Computed values

PBEsol predicts that Cs2HgClBr3 [Immm] ((100) biaxial strain, ε = -1%) has a volume of 37 Å³/atom.
PBEsol gives B5N2PAs2 [R3m] a volume of 10 Å³/atom.
r2SCAN predicts that GaAl4N2P3 [I-4m2] ((001) biaxial strain, ε = -1.2%) has a volume of 16 Å³/atom.
MACE-MPA-0 (machine-learned potential) predicts that K3ScNb2O8 [P-3m1] has a volume of 17 Å³/atom.
HSE06 predicts that Sr2Zn4InGaGe2 [Amm2] has a volume of 21 Å³/atom.
PET-OMAD-S (machine-learned potential) predicts that Ti4Pt4In2BiSb [I-4] (+4.5% uniaxial strain parallel to [110]) has a volume of 20 Å³/atom.
PET-OMat-S (machine-learned potential) predicts that Ca2LaS3 [P-3m1] has a volume of 24 Å³/atom.
r2SCAN predicts that Si6CSn2Ge3 [C2] has a volume of 21 Å³/atom.
PBEsol gives Cd6S2Se3Te [P3m1] a volume of 28 Å³/atom.
PBEsol predicts that Sr2La2NaLiS2Se4 [Amm2] has a volume of 26 Å³/atom.
rVV10 gives Bi2TeSe2 [C2/m] a volume of 32 Å³/atom. Experimentally, Bi2TeSe2 (R-3m) has a volume of 29.43 Å³/atom (diffraction).
r2SCAN+D4 gives Ga4CN2O [I-42m] a volume of 12 Å³/atom.
HSE06 gives TiPdGe [F-43m] a volume of 17 Å³/atom. As measured, TiPdGe (P-62m) has a volume of 15.52 Å³/atom (293 K, diffraction).
LDA predicts that Sn2As2STe4 [P-3m1] has a volume of 27 Å³/atom.
vdW-DF3-opt2 gives InGaZnO4 [R3m] a volume of 12 Å³/atom.
vdW-DF2 gives YHTeSe [Pm] a volume of 30 Å³/atom.